Task: estimate the PBEsol result for Sr8Cd2In2SnSi3 (Fmm2).
Answer: mean atomic volume 31.7 Å³ per atom

Q: What does PBEsol give for La4Ir4ZnPd3 (P2/m)?
A: The mean atomic volume is 18.7 Å³ per atom.

Q: What does r²SCAN+D3(BJ) give for TaVSe5 (Pmn21)?
A: The mean atomic volume is 30.2 Å³ per atom.

Task: estimate the PBEsol result for Au8In (C2/m).
Answer: mean atomic volume 17.4 Å³ per atom

Q: What does r2SCAN give for BaY4In5 (P4/mmm)?
A: The mean atomic volume is 28.6 Å³ per atom.

Task: estimate the HSE06 result for GaAlO3 (P21/m).
Answer: mean atomic volume 10.7 Å³ per atom

Q: What does PET-OMat-S+D3(BJ) (machine-learned potential) give for In3Ga3STe5 (Cm)?
A: The mean atomic volume is 30.5 Å³ per atom.

Q: What does N12 give for Mg4HfZrTi2O12 (R3)?
A: The mean atomic volume is 10.5 Å³ per atom.

Q: What does r²SCAN+SOC give for Au2Ag (Pnma)?
A: The mean atomic volume is 17.3 Å³ per atom.

Q: What does BEEF-vdW give for La2H4BrCl (P2/m)?
A: The mean atomic volume is 19.0 Å³ per atom.

Task: estimate the HSE06 result for Li10CuAgO8 (C2/m).
Answer: mean atomic volume 9.7 Å³ per atom

Task: estimate the PET-MAD-S 1.6 (machine-learned potential) result for Pd3Cd (P63/mmc).
Answer: mean atomic volume 15.9 Å³ per atom

Task: estimate the SOGGA11 result for Y6CoBi2 (P-62m).
Answer: mean atomic volume 29.0 Å³ per atom

In experiments on Cu2ZnGeSe4 (I-42m), the volume is 21.73 Å³/atom (diffraction).
Q: What does MACE-MPA-0 (machine-learned potential) give for copper zinc germanium selenide (C2)?
A: The mean atomic volume is 22.6 Å³ per atom.

In the lab, Ir (Fm-3m) shows a volume of 14.15 Å³/atom (diffraction).
Q: What does PET-MAD-S 1.6 (machine-learned potential) give for iridium (P63/mmc)?
A: The mean atomic volume is 14.3 Å³ per atom.

Task: estimate the r2SCAN result for SnSeTe (Pnma).
Answer: mean atomic volume 34.0 Å³ per atom

Q: What does PET-OMat-S (machine-learned potential) give for nickel molybdate (Cmcm)?
A: The mean atomic volume is 13.2 Å³ per atom.

Q: What does PBEsol give for NaBa2Sr2Ta3O12 (Fmmm)?
A: The mean atomic volume is 13.6 Å³ per atom.

Task: estimate the PBEsol result for TiCo (Cmcm).
Answer: mean atomic volume 12.8 Å³ per atom

Task: estimate the MACE-MPA-0 (machine-learned potential) result for CdHg4S4Se (Imm2).
Answer: mean atomic volume 27.7 Å³ per atom

Q: What does PET-OMat-S (machine-learned potential) give for Ti5Zn4Al (P4/mmm)?
A: The mean atomic volume is 15.7 Å³ per atom.

Q: What does PBEsol give for Y3IrO7 (C2221) (remark: not the ground state)?
A: The mean atomic volume is 12.8 Å³ per atom.

Task: estimate the PBEsol result for TiRh5Ga4 (P4/mmm).
Answer: mean atomic volume 13.6 Å³ per atom

Q: What does r²SCAN+rVV10 give for CuInSTe (Cc)?
A: The mean atomic volume is 25.0 Å³ per atom.

Task: estimate the r²SCAN+SOC result for La2Au4Zn2AlGa (C222).
Answer: mean atomic volume 20.8 Å³ per atom

Q: What does r²SCAN+SOC give for MoRu6 (C2/m)?
A: The mean atomic volume is 13.9 Å³ per atom.

Experiment gives AgGaTe2 (I-42d) a volume of 29.51 Å³/atom (diffraction).
Q: What does N12 give for silver gallium telluride (P-4m2)?
A: The mean atomic volume is 30.3 Å³ per atom.

Q: What does r²SCAN+rVV10 give for Co2Te2ClBr (Pmm2)?
A: The mean atomic volume is 22.2 Å³ per atom.

Q: What does LDA give for ordered SiSe0.75S0.25 (C2) (remark: doubtful: it relaxed to a cell whose proportions differ from the given one's by over 8%)?
A: The mean atomic volume is 24.0 Å³ per atom.

Task: estimate the HSE06 result for Sr2Ga3 (Cmcm).
Answer: mean atomic volume 28.4 Å³ per atom

Q: What does HSE06 give for CdSiSbAs (I212121)?
A: The mean atomic volume is 27.0 Å³ per atom.

Task: estimate the HSE06 result for In3Ga2P2As3 (Cm).
Answer: mean atomic volume 25.0 Å³ per atom